Calculated properties

DFT-HSE06 run on monoclinic Sn2Zr2S5Se3 [Cm] finished: theoretical widest band gap in the vicinity of the Fermi level = 0.694 eV, theoretical energy gap between occupied and unoccupied states = 0.694 eV
r2SCAN+rVV10 run on trigonal CdH2O2 [P-3m1], neutral vacancy on the O sublattice, periodic cell with 30 atoms finished: theoretical widest band gap in the vicinity of the Fermi level = 2.955 eV, theoretical energy gap between occupied and unoccupied states = 2.955 eV; vs experiment: CdH2O2 (P-3m1): band gap = 4.45 eV (nanostructure, 40 nm, optical absorption)
HSE06@PBE run on HfZrO4 [Pc] finished: theoretical widest band gap in the vicinity of the Fermi level = 5.675 eV, theoretical energy gap between occupied and unoccupied states = 5.675 eV
DFT-HSE06 run on beta-Si3N4 [P63/m], neutral Si vacancy, 28-atom cell finished: theoretical widest band gap in the vicinity of the Fermi level = 4.057 eV, theoretical energy gap between occupied and unoccupied states = 0.000 eV, total spin magnetic moment of the cell = 2.001 μB, largest atomic spin magnetic moment = 0.777 μB; vs experiment: undoped Si3N4 (amorphous): band gap = 5.0 eV (approximate value)
DFT-HSE06 run on SnGeSeTe [R3m], neutral Te vacancy, 28-atom cell finished: theoretical widest band gap in the vicinity of the Fermi level = 0.431 eV, theoretical energy gap between occupied and unoccupied states = 0.228 eV
DFT-PBE run on cubic Li8S3O [Pm-3m], P incorporated on the O sublattice, substituted fraction x = 1/4 finished: theoretical widest band gap in the vicinity of the Fermi level = 2.425 eV, theoretical energy gap between occupied and unoccupied states = 0.000 eV
r2SCAN+D3(BJ) run on trigonal Hf2ZrS6 (hafnium zirconium sulfide) [P-3m1] finished: theoretical widest band gap in the vicinity of the Fermi level = 1.211 eV, theoretical energy gap between occupied and unoccupied states = 1.211 eV
DFT-HSE06 run on tetragonal CaNa2OF2 [P4/mmm], at a (001) biaxial strain of +1%, indices referred to the ordered structure's axes finished: theoretical widest band gap in the vicinity of the Fermi level = 3.623 eV, theoretical energy gap between occupied and unoccupied states = 3.623 eV
HSE06@PBE run on plumbous oxide (PbO), sheet finished: theoretical widest band gap in the vicinity of the Fermi level = 3.812 eV, theoretical energy gap between occupied and unoccupied states = 3.812 eV
HSE06@PBE run on SnGe4SiN8 [C2/m], neutral Sn-on-Ge antisite (4-fold site), 28-atom cell finished: theoretical widest band gap in the vicinity of the Fermi level = 2.870 eV, theoretical energy gap between occupied and unoccupied states = 2.870 eV
PBEsol0 run on trigonal Al4Ga2PAs5 [P3m1] finished: theoretical widest band gap in the vicinity of the Fermi level = 2.532 eV, theoretical energy gap between occupied and unoccupied states = 2.532 eV
DFT-PBEsol run on body-centered tetragonal zinc monoxide, neutral Li at an interstitial site, periodic cell with 32 atoms finished: theoretical widest band gap in the vicinity of the Fermi level = 0.656 eV, theoretical energy gap between occupied and unoccupied states = 0.000 eV; vs experiment: undoped ZnO (P63mc): band gap = 3.4 eV